{"compound": "Rh3Sr2Li", "space_group": "R-3m, No. 166", "method": "PBEsol", "remark": "the magnetic order is undecided", "site magnetic moment (max.) [μB]": 0.26, "saturation magnetisation μ_0M_s [T]": 0.00, "spin polarization ratio at the Fermi energy (absolute value) [%]": 0.0, "magnetic energy difference ΔE = E_other − EFM (lowest-energy other order) [meV per magnetic atom]": -1}
{"compound": "SnEuLi2", "space_group": "Fm-3m, No. 225", "method": "r2SCAN", "site magnetic moment (max.) [μB]": 6.86, "saturation magnetisation μ_0M_s [T]": 0.94, "spin polarization ratio at the Fermi energy (absolute value) [%]": 84, "magnetic energy difference ΔE = E_other − EFM (lowest-energy other order) [meV per magnetic atom]": 2}
{"compound": "ZrScMnF9", "space_group": "P3m1, No. 156", "method": "r2SCAN", "remark": "the magnetic order is undecided", "site magnetic moment (max.) [μB]": 4.19, "saturation magnetisation μ_0M_s [T]": 0.28, "magnetic energy difference ΔE = E_other − EFM (lowest-energy other order) [meV per magnetic atom]": 0.0}
{"compound": "AlScGdLi", "space_group": "F-43m, No. 216", "method": "r2SCAN", "site magnetic moment (max.) [μB]": 7.33, "saturation magnetisation μ_0M_s [T]": 0.00, "spin polarization ratio at the Fermi energy (absolute value) [%]": 0.0, "magnetic energy difference ΔE = E_other − EFM (lowest-energy other order) [meV per magnetic atom]": -33.3}
{"compound": "VI2", "space_group": "Pbcn, No. 60", "method": "r2SCAN+rVV10", "site magnetic moment (max.) [μB]": 2.66, "saturation magnetisation μ_0M_s [T]": 0.38, "magnetic energy difference ΔE = E_other − EFM (lowest-energy other order) [meV per magnetic atom]": 6.1}
{"compound": "Mn5O8", "space_group": "C2/m, No. 12", "method": "r2SCAN", "remark": "the magnetic order is undecided", "site magnetic moment (max.) [μB]": 3.97, "lab value": "ordered moment = 3.8 μB (for Mn, give or take 0.2, the largest of three sites, at 9 K, by neutron diffraction, on a powder)"}
{"compound": "FeHg2Sr2O5", "space_group": "R-3m, No. 166", "method": "r2SCAN+U", "site magnetic moment (max.) [μB]": 3.67, "saturation magnetisation μ_0M_s [T]": 0.00, "magnetic energy difference ΔE = E_other − EFM (lowest-energy other order) [meV per magnetic atom]": -81}
{"compound": "FeOF", "space_group": "Pmn21", "method": "r2SCAN+U", "site magnetic moment (max.) [μB]": 3.86, "saturation magnetisation μ_0M_s [T]": 0.00, "magnetic energy difference ΔE = E_other − EFM (lowest-energy other order) [meV per magnetic atom]": -227, "lab value": "FeOF (tetragonal, P42/mnm): ordered moment = 4.8 μB (for Fe, neutron diffraction)"}
{"compound": "TcFe2MnO6", "space_group": "R32, No. 155", "method": "r2SCAN+U", "site magnetic moment (max.) [μB]": 4.05, "saturation magnetisation μ_0M_s [T]": 0.00, "magnetic energy difference ΔE = E_other − EFM (lowest-energy other order) [meV per magnetic atom]": -144}
{"compound": "rosiaite-type NiSb2O6", "method": "r2SCAN", "site magnetic moment (max.) [μB]": 1.71, "saturation magnetisation μ_0M_s [T]": 0.00, "magnetic energy difference ΔE = E_other − EFM (lowest-energy other order) [meV per magnetic atom]": -8, "lab value": "NiSb2O6 (P42/mnm): ordered moment = 1.6 μB (for Ni, 1.5 K, neutron powder diffraction)"}
{"compound": "NaCoO2", "space_group": "Pna21", "method": "r2SCAN+rVV10", "site magnetic moment (max.) [μB]": 2.58, "saturation magnetisation μ_0M_s [T]": 0.00, "magnetic energy difference ΔE = E_other − EFM (lowest-energy other order) [meV per magnetic atom]": -215}
{"compound": "Fe2CsTe3", "space_group": "Cmcm, No. 63", "method": "r2SCAN+rVV10", "site magnetic moment (max.) [μB]": 3.21, "saturation magnetisation μ_0M_s [T]": 0.00, "magnetic energy difference ΔE = E_other − EFM (lowest-energy other order) [meV per magnetic atom]": -325}
{"compound": "FeAgF5", "space_group": "C2/m, No. 12", "method": "r2SCAN+U", "site magnetic moment (max.) [μB]": 4.05, "saturation magnetisation μ_0M_s [T]": 0.00, "magnetic energy difference ΔE = E_other − EFM (lowest-energy other order) [meV per magnetic atom]": -179}
{"compound": "BeTiF4", "space_group": "I41/a", "method": "r2SCAN+U", "remark": "the magnetic order is undecided", "site magnetic moment (max.) [μB]": 1.52, "saturation magnetisation μ_0M_s [T]": 0.39, "magnetic energy difference ΔE = E_other − EFM (lowest-energy other order) [meV per magnetic atom]": 0.0}
{"compound": "Mo2TiMgO6", "space_group": "Imm2, No. 44", "method": "r2SCAN+U", "site magnetic moment (max.) [μB]": 1.62, "saturation magnetisation μ_0M_s [T]": 0.00, "magnetic energy difference ΔE = E_other − EFM (lowest-energy other order) [meV per magnetic atom]": -31}
{"compound": "Nb2Co6Ba8O23", "space_group": "P-3m1, No. 164", "method": "r2SCAN+U", "remark": "the magnetic order is undecided", "site magnetic moment (max.) [μB]": 2.88, "saturation magnetisation μ_0M_s [T]": 0.22, "magnetic energy difference ΔE = E_other − EFM (lowest-energy other order) [meV per magnetic atom]": 0.0}
{"compound": "U2Ca4O9", "space_group": "P-3c1, No. 165", "method": "r2SCAN", "site magnetic moment (max.) [μB]": 0.88, "magnetic energy difference ΔE = E_other − EFM (lowest-energy other order) [meV per magnetic atom]": -1}
{"compound": "MnB2O4", "space_group": "I4_122, No. 98", "method": "r2SCAN+U+rVV10", "site magnetic moment (max.) [μB]": 4.39, "saturation magnetisation μ_0M_s [T]": 0.00, "magnetic energy difference ΔE = E_other − EFM (lowest-energy other order) [meV per magnetic atom]": -4}
{"compound": "FeSr2O3Br", "space_group": "P4/nmm, No. 129", "method": "r2SCAN+rVV10", "site magnetic moment (max.) [μB]": 3.62, "saturation magnetisation μ_0M_s [T]": 0.00, "magnetic energy difference ΔE = E_other − EFM (lowest-energy other order) [meV per magnetic atom]": -248}
{"compound": "FeVO4H", "space_group": "P2_1/c, No. 14", "method": "r2SCAN+U", "site magnetic moment (max.) [μB]": 3.89, "saturation magnetisation μ_0M_s [T]": 0.00, "magnetic energy difference ΔE = E_other − EFM (lowest-energy other order) [meV per magnetic atom]": -75}
{"compound": "trirutile FeNiLiF6", "space_group": "P4_2nm, No. 102", "method": "r2SCAN+U", "site magnetic moment (max.) [μB]": 4.09, "saturation magnetisation μ_0M_s [T]": 0.36, "magnetic energy difference ΔE = E_other − EFM (lowest-energy other order) [meV per magnetic atom]": -33}
{"compound": "TiGdRbO4", "space_group": "P4/nmm, No. 129", "method": "PBE", "site magnetic moment (max.) [μB]": 6.75, "saturation magnetisation μ_0M_s [T]": 0.00, "magnetic energy difference ΔE = E_other − EFM (lowest-energy other order) [meV per magnetic atom]": -3}
{"compound": "FeRuBr6", "space_group": "C2/m", "method": "PBE+U", "remark": "the magnetic order is undecided", "site magnetic moment (max.) [μB]": 3.60, "saturation magnetisation μ_0M_s [T]": 0.00, "spin polarization ratio at the Fermi energy (absolute value) [%]": 0.0, "magnetic energy difference ΔE = E_other − EFM (lowest-energy other order) [meV per magnetic atom]": -1}
{"compound": "orthorhombic perovskite CoCaO3", "space_group": "Pnma, No. 62", "method": "r2SCAN", "site magnetic moment (max.) [μB]": 2.03, "saturation magnetisation μ_0M_s [T]": 0.00, "spin polarization ratio at the Fermi energy (absolute value) [%]": 0.0, "magnetic energy difference ΔE = E_other − EFM (lowest-energy other order) [meV per magnetic atom]": -10}